First-principles data

[PBEsol] Na₃TeF [Pm3̄m, cubic]: mean atomic volume = 20.3 Å^3/atom
[r2SCAN] InGa4P3As2 [R3m]: mean atomic volume = 22.3 Å^3/atom
[r2SCAN+D3(BJ)-ATM] Cu2InAlS4 [I-42m], -3% uniaxial strain along [001]: mean atomic volume = 19.3 Å^3/atom
[r2SCAN] CrSr₂O₂Cl₂ [I4/mmm, tetragonal] (remark: not the ground state): mean atomic volume = 18.2 Å^3/atom
[PBEsol] Zn₂Hg₂CdTe₅ [Imm2, orthorhombic]: mean atomic volume = 31.7 Å^3/atom
[rev-vdW-DF2] Tl₃YLa₂S₃TeSe₂ [P1, triclinic]: mean atomic volume = 30.6 Å^3/atom
[PBEsol] Al₂FeMnYC [Pmmm, orthorhombic]: mean atomic volume = 13.6 Å^3/atom
[LDA] ordered In₀.₅Ga₀.₅As [Cm, monoclinic], (001) plane strained biaxially by +0.75%: mean atomic volume = 25.1 Å^3/atom
[HSE06] GaCr₃ [Fm3̄m, cubic]: mean atomic volume = 14.8 Å^3/atom [experimental value: GaCr3 (Pm-3n): volume 12.58 Å³/atom (diffraction)]
[r2SCAN+D3(BJ)-ATM] cubic ReO₃, +1% axial strain in the [111] direction: mean atomic volume = 13.1 Å^3/atom [experimental value: unstrained ReO3 (Pm-3m): volume 13.02 Å³/atom (diffraction)]
[r2SCAN+SOC] CoFeMn₂Ba₂P₄ [C222, orthorhombic], at a pressure of 3 GPa: mean atomic volume = 17.4 Å^3/atom
[vdW-DF-C09] GaAlZn₄Sr₂Ge₂ [Amm2, orthorhombic]: mean atomic volume = 19.8 Å^3/atom
[r2SCAN+D3(BJ)] Mg2ClI3 [Pm]: mean atomic volume = 31.9 Å^3/atom
[PBEsol] Na₂LiRbSeS [Imm2, orthorhombic]: mean atomic volume = 26.0 Å^3/atom
[LDA] CrSi [P2₁3, cubic]: mean atomic volume = 11.6 Å^3/atom [experimental value: volume 12.33 Å³/atom (diffraction)]
[PBEsol] PtCuF₆ [R3̄, rhombohedral], -1% axial strain in the [0001] direction: mean atomic volume = 12.3 Å^3/atom [experimental value: unstrained PtCuF6 (P-1): volume 12.28 Å³/atom (diffraction)]
[MACE-MPA-0 (machine-learned potential)] AgKO [P4/nmm, tetragonal]: mean atomic volume = 18.1 Å^3/atom [experimental value: AgKO (I-4m2): volume 22.20 Å³/atom (diffraction)]
[MACE-MPA-0 (machine-learned potential)] AlReB₄ [P6/mmm, hexagonal]: mean atomic volume = 8.4 Å^3/atom
[MACE-MPA-0+D3(BJ) (machine-learned potential)] ordered In₀.₇₅Ga₀.₂₅Se [R3m, rhombohedral], +1.6% axial strain in the [112̄0] direction: mean atomic volume = 29.1 Å^3/atom
[r2SCAN+D3(BJ)-ATM] ZnCaCl₄ [I4₁/a, tetragonal]: mean atomic volume = 23.0 Å^3/atom
[r2SCAN] SnMnBr₆ [R3̄, rhombohedral]: mean atomic volume = 28.9 Å^3/atom
[PET-MAD-S 1.6 (machine-learned potential)] Al₂B₃P₄As [R3m, rhombohedral]: mean atomic volume = 15.4 Å^3/atom
[PBEsol] Be3Hg3S4Se2 [P3m1]: mean atomic volume = 20.1 Å^3/atom
[PBEsol] chalcopyrite BeSiN₂, (110) plane strained biaxially by +1%: mean atomic volume = 8.5 Å^3/atom [experimental value: unstrained BeSiN2 (Pna21): volume 8.36 Å³/atom (diffraction)]
[optPBE-vdW] V₂HfTaN₄ [Pmm2, orthorhombic]: mean atomic volume = 10.2 Å^3/atom
[LDA] SiC [P6̄m2, hexagonal]: mean atomic volume = 13.1 Å^3/atom [experimental value: SiC (R3m): volume 10.34 Å³/atom (diffraction)]
[HSE06] YNbO4 [Cmmm]: mean atomic volume = 13.1 Å^3/atom [experimental value: YNbO4 (C2/c): volume 12.36 Å³/atom (diffraction)]
[r2SCAN] TaNb2Mo2Rh [I4mm]: mean atomic volume = 16.5 Å^3/atom
[OFR2] L-Mg₂NF, at a pressure of 20 GPa: mean atomic volume = 9.4 Å^3/atom [experimental value: Mg2NF (I41/amd) at ambient pressure: volume 11.00 Å³/atom (diffraction)]
[PBEsol] LiCaAs [P-6m2]: mean atomic volume = 20.9 Å^3/atom
[PBEsol] AlPtTa [F4̄3m, cubic]: mean atomic volume = 18.1 Å^3/atom
[MACE-MPA-0 (machine-learned potential)] AlGa₂InO₆ [R3̄, rhombohedral], (0001) plane strained biaxially by +1.5%: mean atomic volume = 11.1 Å^3/atom